DFT results

Rb3UCl6 (space group P21/c, #14)
functional: r2SCAN+U
net spin moment: 0.30 μ_B/atom

Er4Ni2InGe4 (space group C2/m, #12)
functional: r2SCAN
mean Er Bader volume: 16.2 Å³
mean Ni Bader volume: 15.2 Å³
mean In Bader volume: 26.8 Å³
mean Ge Bader volume: 22.2 Å³

MnCrSbF6 (space group C2/c)
functional: r2SCAN+U
distance between the nearest chromium and fluorine atoms: 1.94 Å
distance between the nearest manganese and fluorine atoms: 2.08 Å
distance between the nearest antimony and fluorine atoms: 2.21 Å

K2PbNpSe4 (space group P2/m, #10)
functional: r2SCAN+rVV10
electron DOS effective mass: 13 m_e
conduction band effective density of states N_c at 300 K: 1.2e+21 per cm³
ΔE to next CB (same spin): 0.01 eV
effective mass of holes: 0.88 m_e
density of states effective mass of holes: 1.1 m_e
valence band effective density of states N_v at 300 K: 2.9e+19 per cm³

LiMn(PO4)2 (space group P-1)
functional: r2SCAN+U shifted to the HSE06 gap
refractive index (589 nm, 36° from c): 2.05
principal refractive index at 589 nm (21° from b): 2.14
index of refraction at 45° to the a-axis for a wavelength of 589 nm: 3.30

La2CdO2S2 (space group P42/nmc, #137)
functional: r2SCAN
average volume per atom: 20.8 Å³ per atom

Ba2La2Bi2P (space group I4/mmm, #139)
functional: r2SCAN+rVV10
real part of the dielectric function at 633 nm: 11
imaginary part of the dielectric constant at a wavelength of 633 nm: 8.9

FrLiMnS2 (space group I-4m2, #119)
functional: r2SCAN+rVV10 shifted to the HSE06 gap
refractive index n (λ → ∞): 2.09
high-frequency dielectric constant: 4.35
optical constant n at 589 nm: 2.16
static electronic birefringence: 0.098
birefringence at a wavelength of 589 nm: 0.124
V-number: 19

Y2NiGe3 (space group Pmm2, #25)
functional: r2SCAN
Y 4d partial density of states at the Fermi level per eV per Y atom: 0.64
Ni 3d partial density of states at the Fermi level per eV per Ni atom: 0.40
Ge 4s partial density of states at the Fermi level per eV per Ge atom: 0.033
Ge 4p partial density of states at the Fermi level per eV per Ge atom: 0.16

usovite-type Ba2CaCuCr2F14
functional: r2SCAN+U
average volume per atom: 13.5 Å³ per atom
measured: volume = 13.40 Å³/atom (diffraction)

Li2CrCl4 (space group C2/m, #12)
functional: r2SCAN+U
3d-projected electron count per Cr site in the occupied bands: 4.6
chromium 3d band centre (filled states only, valence band top at zero): -2.01 eV
3p-projected electron count per Cl site in the occupied bands: 5.6
chlorine 3p band centre (filled states only, valence band top at zero): -3.99 eV

Ag6AlF8 (space group P-3m1)
functional: r2SCAN
mean Ag Bader volume: 19.1 Å³
mean Al Bader volume: 3.0 Å³
mean F Bader volume: 13.1 Å³

K2(O2)F2 (space group P21/c, #14)
functional: r2SCAN
valence band effective density of states N_v at 300 K: 1.3e+21 per cm³
spacing between the uppermost valence band and the next one of like spin: 0.00 eV
energy offset to the valence-band maximum of the other spin channel: 0.00 eV

Tl3MnSb2S6 (space group P-1, #2)
functional: r2SCAN
principal component of the electric field gradient at the manganese site: 1.23 ×10²¹ V/m²
manganese electric field gradient (EFG) asymmetry parameter: 0.75
Mn NQCC (absolute value): 9.78 MHz
highest Mn NQR frequency: 2.69 MHz
principal component of the electric field gradient at the antimony site: -13.7 ×10²¹ V/m²
antimony electric field gradient (EFG) asymmetry parameter: 0.08

BaSnP2 (space group I-42d, #122)
functional: r2SCAN+rVV10
mean atoms-in-molecules (AIM) charge on Ba: 1.40 e
mean atoms-in-molecules (AIM) charge on Sn: 0.96 e
mean atoms-in-molecules (AIM) charge on P: -1.18 e

K3Cu2PdBr9 (space group P-3m1, #164)
functional: r2SCAN+U+rVV10
real part of the dielectric function at 633 nm: -2.0
imaginary part of the dielectric constant at a wavelength of 633 nm: 3.2

Cs4Ca3PuCl12 (space group Im-3m)
functional: r2SCAN+U
3p-projected electron count per Cl site in the occupied bands: 5.7
chlorine 3p band centre (filled states only, valence band top at zero): -5.79 eV

SrLaON (space group Pmma)
functional: r2SCAN shifted to the HSE06 gap
calculated blueshift of the absorption onset from the bandgap: 0.36 eV
photon energy at which the direct absorption coefficient reaches 10 μm⁻¹: 2.87 eV
direct optical absorption coefficient α at λ = 589 nm: 0.062 per μm
ideal solar cell efficiency for a 0.5 μm thick absorber with direct absorption only: 12.5 %

BaMn2Am2O7 (space group I4/mmm, #139)
functional: HSE06
calculated bandgap: 0.00 eV

IrSbTe (space group Pca21, #29)
functional: r2SCAN
5s-projected electron count per Te site in the occupied bands: 1.8
tellurium 5s band centre (filled states only, valence band top at zero): -11.72 eV
5p-projected electron count per Te site in the occupied bands: 4.1
tellurium 5p band centre (filled states only, valence band top at zero): -3.56 eV

La3Cu2Zn9 (space group Immm, #71)
functional: r2SCAN
distance between the nearest copper and zinc atoms: 2.55 Å
d_NN(Zn–Zn): 2.56 Å
distance between the nearest lanthanum and zinc atoms: 3.07 Å

calcite-type GaBO3 (space group R-3c, #167)
functional: r2SCAN shifted to the HSE06 gap
refractive index n (λ → ∞): 1.80
high-frequency dielectric constant: 3.23
optical constant n at 589 nm: 1.81
static electronic birefringence: 0.073
birefringence at a wavelength of 589 nm: 0.075
V-number: 70

C13H11CdNO7 (space group P-1, #2)
functional: r2SCAN+rVV10
distance between the nearest hydrogen and oxygen atoms: 0.98 Å
distance between the nearest hydrogen and carbon atoms: 1.08 Å
distance between the nearest carbon and oxygen atoms: 1.25 Å
d_NN(C–C): 1.36 Å
distance between the nearest nitrogen and carbon atoms: 1.36 Å
distance between the nearest cadmium and oxygen atoms: 2.23 Å

Ba2PbOsO6 (space group P-1, #2)
functional: r2SCAN
magnetic moment on the osmium atom: 0.90 Bohr magnetons

TlHg2MnCl8 (space group P-1)
functional: r2SCAN+U+rVV10 shifted to the HSE06 gap
refractive index (589 nm, 48° from c): 2.04
principal refractive index at 589 nm (25° from b): 2.24
index of refraction at 25° to the a-axis for a wavelength of 589 nm: 2.32

Li8Mn4O11 (space group P1, #1)
functional: r2SCAN+U
spacing between the uppermost valence band and the next one of like spin: 0.07 eV

RbTiBr3 (space group P-1, #2)
functional: r2SCAN+U+rVV10
elastic stiffness constant C11: 37.8 GPa
elastic stiffness constant C12: 10.4 GPa
elastic stiffness constant C13: 10.1 GPa
elastic stiffness constant C22: 33.9 GPa
elastic stiffness constant C23: 12.8 GPa
elastic stiffness constant C33: 34.0 GPa

PdPtCuGa (space group Pmmm, #47)
functional: r2SCAN
mean atoms-in-molecules (AIM) charge on Pd: -0.32 e
mean atoms-in-molecules (AIM) charge on Pt: -0.74 e
mean atoms-in-molecules (AIM) charge on Cu: 0.29 e
mean atoms-in-molecules (AIM) charge on Ga: 0.77 e

RbGaSn2F8 (space group P-1), 119Sn Mössbauer spectrum
functional: r2SCAN+rVV10
δ(Sn) relative to CaSnO3 or SnO2: 3.59 mm/s
quadrupolar splitting for Sn: 1.26 mm/s
principal component of the electric field gradient at the tin site: -15.0 ×10²¹ V/m²
tin electric field gradient (EFG) asymmetry parameter: 0.21

K3Y2RhO6 (space group C2/m, #12)
functional: r2SCAN
formation energy per atom: -2.38 eV atom⁻¹

Y4Ga6Al7 (space group Im-3m, #229)
functional: r2SCAN
distance between the nearest gallium and aluminum atoms: 2.68 Å
distance between the nearest yttrium and aluminum atoms: 3.06 Å

Nd2Co15Ga2 (space group R-3m, #166)
functional: r2SCAN
Nd 5d partial density of states at the Fermi level per eV per Nd atom: 0.36
Co 3d partial density of states at the Fermi level per eV per Co atom: 0.65
Ga 4s partial density of states at the Fermi level per eV per Ga atom: 0.039
Ga 4p partial density of states at the Fermi level per eV per Ga atom: 0.27